First-principles data

Formula	Symmetry	System	experimental value	Method	Result
O2Se	P4_2/mbc, no. 135	-3.6% uniaxial strain along [100], other dimensions held	-	PBE0	calculated smallest valence-to-conduction band gap at the same k-point 5.920 eV; median of the optical transition energies 9.436 eV
B2CdO4	I4/m, no. 87	-	-	HSE06	calculated smallest valence-to-conduction band gap at the same k-point 5.231 eV; harmonic mean of the directional hole effective masses 1.571 m_0
CsAu	Pm-3m	-	-	WC	calculated smallest valence-to-conduction band gap at the same k-point 1.313 eV
Ti2Fe2Rh2GaAl	P-4m2	-	-	HSE06	calculated smallest valence-to-conduction band gap at the same k-point 1.128 eV; harmonic mean of the directional hole effective masses 0.371 m_0
ordered SnS0.5Se0.5	-	2D sheet, +2.25% biaxial strain in its plane	-	WC	calculated smallest valence-to-conduction band gap at the same k-point 1.085 eV
ordered Sn0.5Si0.5O2	P312, no. 149	+1.5% biaxial strain in the (0001) plane	-	SCAN+rVV10	calculated smallest valence-to-conduction band gap at the same k-point 2.576 eV
Ca2O4V	Pbam, no. 55	spins alternating (010) planes	-	HSE06	calculated smallest valence-to-conduction band gap at the same k-point 3.375 eV; maximum atom-resolved spin moment 1.010 μB
C5H5NTe3	P-1	-	-	HSE06+D3(BJ)	calculated smallest valence-to-conduction band gap at the same k-point 0.775 eV
stannite CdCu2Se4Sn	-	-	band gap = 0.98 eV	PBEsol0	calculated smallest valence-to-conduction band gap at the same k-point 1.134 eV
C3H5N3O8	Cmc2_1, no. 36	at 2 GPa	-	HSE06+D3(BJ)	calculated smallest valence-to-conduction band gap at the same k-point 5.580 eV
O4Rb2U	I4/mmm, no. 139	-	-	TASK	calculated smallest valence-to-conduction band gap at the same k-point 2.388 eV
C10F8	P2_1/c, no. 14	-	-	r²SCAN+D3(BJ)-ATM	calculated smallest valence-to-conduction band gap at the same k-point 3.260 eV
Cu2GeMgSe4	I-4, no. 82	-	-	r2SCAN	calculated smallest valence-to-conduction band gap at the same k-point 0.522 eV
Cl3LiZn	Cmc2_1, no. 36	-	-	rev-vdW-DF2	calculated smallest valence-to-conduction band gap at the same k-point 4.150 eV
BaBiCsHg	F-43m, no. 216	on the lattice of RbBaHgBi	-	TM	calculated smallest valence-to-conduction band gap at the same k-point 0.967 eV
Hf2O9Pb3Sn	P4/mmm, no. 123	at 1.5 GPa	-	HSE06@PBE	calculated smallest valence-to-conduction band gap at the same k-point 3.611 eV
r-BN	-	-	BN (hexagonal (h-BN), P63/mmc): smallest direct gap = 6.4 eV (film, 300 K, photocurrent spectroscopy)	rVV10	calculated smallest valence-to-conduction band gap at the same k-point 4.681 eV
Ag2F5OP	Imm2, no. 44	on the lattice of Ag2AsOF5	-	DD-PBE0	calculated smallest valence-to-conduction band gap at the same k-point 6.468 eV
C5H5BO4	P2_1/c, no. 14	+2.4% biaxial strain in the (001) plane	-	evGW0@r²SCAN	calculated smallest valence-to-conduction band gap at the same k-point 5.773 eV
Rb3VSeTe3	R3m	on the lattice of Rb3NbSeTe3	-	HSE06	calculated smallest valence-to-conduction band gap at the same k-point 1.625 eV; harmonic mean of the directional hole effective masses 0.933 m_0
C6H8N2O3	C2/c, no. 15	-	-	HSE06+D3(BJ)	calculated smallest valence-to-conduction band gap at the same k-point 4.551 eV
F5SrY	P4/mmm, no. 123	-	-	HSE06	calculated smallest valence-to-conduction band gap at the same k-point 8.668 eV
wurtzite CdS	P6_3mc, no. 186	-	band gap = 2.4 eV (bulk)	r2SCAN	calculated smallest valence-to-conduction band gap at the same k-point 1.619 eV
GaInO6W	P-31c, no. 163	-1.5% uniaxial strain along [0001], other dimensions held	-	SCAN+rVV10	calculated smallest valence-to-conduction band gap at the same k-point 3.226 eV
HfW2S8	P-3m1	-	-	HSE06+D3(BJ)	calculated smallest valence-to-conduction band gap at the same k-point 1.421 eV
C31H19N3	Cc	-1% biaxial strain in the (001) plane	-	HSE06+D3(BJ)	calculated smallest valence-to-conduction band gap at the same k-point 3.169 eV
CdGaInO4	R3m, no. 160	on the lattice of InGaZnO4	-	HSE06	calculated smallest valence-to-conduction band gap at the same k-point 2.704 eV
C26H28N4O2	P2_1/c, no. 14	at 0.5 GPa	-	GW (G0W0@PBE)	calculated smallest valence-to-conduction band gap at the same k-point 3.358 eV
MnO4Zr	P2_1/c, no. 14	at 1.5 GPa	-	r2SCAN	calculated smallest valence-to-conduction band gap at the same k-point 1.363 eV
N2O8SnSr	C2/m, no. 12	-	-	HSE06	calculated smallest valence-to-conduction band gap at the same k-point 4.796 eV
Br6MgSbTl	P312, no. 149	at 1 GPa	-	WC	calculated smallest valence-to-conduction band gap at the same k-point 2.707 eV
ordered Mg0.25Zn0.75Se	P3m1, no. 156	on the lattice of MgZn3S4	-	HSE06@PBE	calculated smallest valence-to-conduction band gap at the same k-point 3.244 eV